Calculated properties

Sb4Se3Te3 (Pm, #6) was studied in DFT-LDA (remark: doubtful: it includes the strain energy of another functional's geometry), where its E_f equals -0.12 eV/atom.
Within GGA-PBE, Te at the Sb position (next to 1 Ga and 3 In) in InGa3AlSb5 (Cm, #8) (1 in 15) (remark: doubtful) is found to have a lattice parameter c of 18.34 Å.
A neutral Sc vacancy in ScAlN2 (R-3m) (28-atom cell, from the pure elements) was studied in SevenNet-0 (machine-learned potential), where its energy of formation equals 7.91 eV.
Pt6NiPdSi8 (Pm, #6) was studied in MACE-MPA-0 (machine-learned potential), where its average volume per atom equals 14.8 A^3/atom.
Within HSEsol, Ba4SnPb3S8 (P1, #1) is found to have a calculated E_gap of 1.96 eV.
Within HSE, BaSrTi2O6 (R3m, #160) is found to have a calculated E_gap of 3.58 eV. When BaSrTi2O6 (alloy, Pm-3m) is measured, the band gap is 3.46 eV (film, optical absorption edge).
A (11-20)-oriented surface of Cd5STe4 (R3m, #160) (9.0 Å film) was studied in PET-OMat-S (machine-learned potential), where its surface energy σ equals 0.17 J/m2.
Within GGA-PBEsol, Os2Ru2GeSn3 (P1, #1) is found to have an E_f of 0.13 eV/atom.
Within GGA-PBEsol, HfZrGe2O8 (Cm, #8) is found to have an electron band mass of 0.53 m0.
Within GGA-PBEsol, Au substituting for Ba in cubic BaSnO3 (Pm-3m) (12.5% Au) is found to have a net spin magnetization integrated over the cell of 1 μB and a largest local magnetic moment (spin contribution) of 0.454 μB.
In3Al2As4Sb (P1, #1) was studied in GGA-PBEsol, where its cell length a equals 4.257 Å, its length of lattice vector b equals 7.367 Å, its lattice parameter c equals 9.496 Å, its ρ_calc equals 5.013 g cm⁻³, its average nearest-neighbour interatomic distance equals 2.550 Å and its mean separation ⟨d⟩ between antimony and its 4 closest neighbors equals 2.688 Å.
Ca2AsBr (P3m1, #156) was studied in DFT-LDA (remark: doubtful), where its reciprocal of the direction-averaged inverse hole effective mass equals 1.005 m0.
Within GGA-PBE, B2 NiAl is found to have an average volume per atom of 12.1 A^3/atom. Measurements on it find a volume of 11.96 Å³/atom (diffraction).
A neutral Ba vacancy in matlockite-type BaFCl (P4/nmm, #129) (24-atom cell) was studied in r²SCAN, where its average displacement of first-nearest-neighbor atoms away from the defect site equals 0.224 Å and its maximum host-atom displacement equals 0.226 Å.
Within GGA-PBE, an isolated sheet of Ta3Te4S2 is found to have a density of states within about 0.4 eV of the Fermi energy of 0.515 states/eV per atom.
HfTiSi4 (F222, #22) was studied in r²SCAN, where its average volume per atom equals 15.0 A^3/atom.
Ti3VCo8Sn4 (Pm-3m) was studied in GGA-PBEsol, where its ρ_calc equals 8.826 g cm⁻³, its average nearest-neighbour interatomic distance equals 2.581 Å, its cell length a equals 5.987 Å, its mean separation ⟨d⟩ between vanadium and its 8 closest neighbors equals 2.569 Å and its mean separation ⟨d⟩ between titanium and its 8 closest neighbors equals 2.601 Å.
Within rev-vdW-DF2, a neutral W vacancy (site 2 of 4) in W4SSe7 (Pm, #6) (24-atom cell, from the pure elements) (remark: doubtful: it includes the strain energy of another functional's geometry) is found to have an energy of formation of 4.62 eV.
CsCl-type SiCo (Pm-3m, #221) was studied in GGA-PBE, where its magnetic moment per atom equals 0.31 Bohr magnetons per atom.
Within r²SCAN, a (11-20)-oriented surface of Pb2SSe (R-3m, #166) (8.5 Å film) is found to have a CBM depth below vacuum of 3.34 eV.
Within GGA-PBEsol, a neutral O vacancy in ZrSiO4 (F-43m, #216) (24-atom cell, from the pure elements) is found to have an energy of formation of 5.90 eV.
Within r²SCAN, Li4Zn4AsP3 (P-43m, #215) is found to have an average high-frequency dielectric constant of 9.080, a n∞ (orientational average) of 3.013 and an optical birefringence (extraordinary minus ordinary) of 0.000.
A neutral P vacancy (next to 4 Al) in BAl3P2As2 (P3m1, #156) (32-atom cell) was studied in HSE, where its calculated widest band gap in the vicinity of the Fermi level equals 0.324 eV and its calculated highest occupied to lowest unoccupied eigenvalue gap equals 0.000 eV.
A neutral Zr vacancy in AlB2-type ZrB2 (24-atom cell, B-rich) was studied in SCAN (remark: doubtful: it includes the strain energy of another functional's geometry), where its energy of formation equals 2.77 eV.